Computed values

AlAuMn6C2 (space group P4/mmm, No. 123) by MACE-MPA-0 (machine-learned potential) -> C44 82.17 GPa
RuSnSr2O6 (space group P4/mmm, No. 123) by SevenNet-l3i5 (machine-learned potential) -> C44 61.17 GPa, Poisson's ratio (Hill) 0.300, longitudinal acoustic velocity (polycrystalline average) 6.349 km/s, polycrystalline shear wave velocity 3.394 km/s, Debye temperature derived from elastic moduli 476.1 K
Ga2TeSe (space group R3m, No. 160) by PET-OMAD-S+D3(BJ) (machine-learned potential) -> C44 14.67 GPa, Poisson's ratio (Hill) 0.258
dibarium titanate (Ba2TiO4) (space group I4/mmm, No. 139), on the lattice of Sr2TiO4 by MACE-MPA-0 (machine-learned potential) -> C44 27.90 GPa
Ga2IrLi (space group Fm-3m, No. 225) by LDA -> C44 90.88 GPa, Poisson's ratio (Hill) 0.368
TaSiC2 (space group P3m1, No. 156) by PET-MAD-S 1.6 (machine-learned potential) -> C44 71.76 GPa, Poisson's ratio (Hill) 0.303, longitudinal acoustic velocity (polycrystalline average) 6.543 km/s, polycrystalline shear wave velocity 3.476 km/s, Debye temperature derived from elastic moduli 500.9 K
niobium monophosphide (NbP) (space group I41md, No. 109) by PBEsol -> C44 97.67 GPa, Poisson's ratio (Hill) 0.276, longitudinal acoustic velocity (polycrystalline average) 7.232 km/s, polycrystalline shear wave velocity 4.021 km/s, Debye temperature derived from elastic moduli 532.6 K [lab value: C44 = 109 GPa (tetragonal non-centrosymmetric, single crystal, 77 K, ultrasound pulse-echo)]
SnGe2Pb2 (space group R3m, No. 160) by PET-OMAD-S (machine-learned potential) -> C44 12.36 GPa, Poisson's ratio (Hill) 0.365, longitudinal acoustic velocity (polycrystalline average) 2.791 km/s, polycrystalline shear wave velocity 1.288 km/s, Debye temperature derived from elastic moduli 135.9 K
PtAl2 (space group Fm-3m, No. 225), on the lattice of Al2Cu by PBEsol -> C44 45.39 GPa, Poisson's ratio (Hill) 0.401, longitudinal acoustic velocity (polycrystalline average) 5.388 km/s, polycrystalline shear wave velocity 2.189 km/s, Debye temperature derived from elastic moduli 294.4 K
FeCo2Pd (space group P4/mmm) by PET-OMat-S (machine-learned potential) -> C44 115.3 GPa, Poisson's ratio (Hill) 0.303, longitudinal acoustic velocity (polycrystalline average) 5.370 km/s, polycrystalline shear wave velocity 2.856 km/s, Debye temperature derived from elastic moduli 411.1 K
LiRhSc2 (space group Fm-3m) by r2SCAN -> C44 20.81 GPa, Poisson's ratio (Hill) 0.361, longitudinal acoustic velocity (polycrystalline average) 5.178 km/s, polycrystalline shear wave velocity 2.416 km/s, Debye temperature derived from elastic moduli 311.9 K
platinum (Pt) by PBE -> C44 69.54 GPa, Poisson's ratio (Hill) 0.392, longitudinal acoustic velocity (polycrystalline average) 3.988 km/s, polycrystalline shear wave velocity 1.679 km/s, Debye temperature derived from elastic moduli 226.3 K [lab value: C44 = 76.5 GPa (single crystal, 300 K), Poisson's ratio = 0.38 (fcc, commercial purity), longitudinal speed of sound = 4.08 km/s (ultrasonic), transverse speed of sound = 1730 m/s (293 K), Debye temperature = 230 K (approximate value)]
HfSrCl2 (space group P-3m1, No. 164) by PET-MAD-S 1.6 (machine-learned potential) -> C44 34.78 GPa, Poisson's ratio (Hill) 0.188, longitudinal acoustic velocity (polycrystalline average) 3.740 km/s, polycrystalline shear wave velocity 2.318 km/s, Debye temperature derived from elastic moduli 274.1 K
ceria (ceric oxide) by LDA -> C44 67.71 GPa, Poisson's ratio (Hill) 0.314, longitudinal acoustic velocity (polycrystalline average) 6.600 km/s, polycrystalline shear wave velocity 3.434 km/s, Debye temperature derived from elastic moduli 488.2 K [lab value: C44 = 60 GPa (Brillouin scattering), Poisson's ratio = 0.3 (fluorite, 298 K), longitudinal speed of sound = 6.357 km/s (cubic fluorite, ceramic, ultrasonic time of flight in Paris-Edinburgh press), transverse speed of sound = 3.39 km/s (cubic fluorite, ceramic, ultrasonic time of flight in Paris-Edinburgh press), Debye temperature = 455 K (polycrystal, calorimetric, T^3 term of the heat capacity below 10 K)]
ZrHfAl4C5 (space group R3m, No. 160) by PET-MAD-S 1.6 (machine-learned potential) -> C44 136.1 GPa
V3Fe3Ga2C2 (space group P-4m2) by MACE-MPA-0 (machine-learned potential) -> C44 70.36 GPa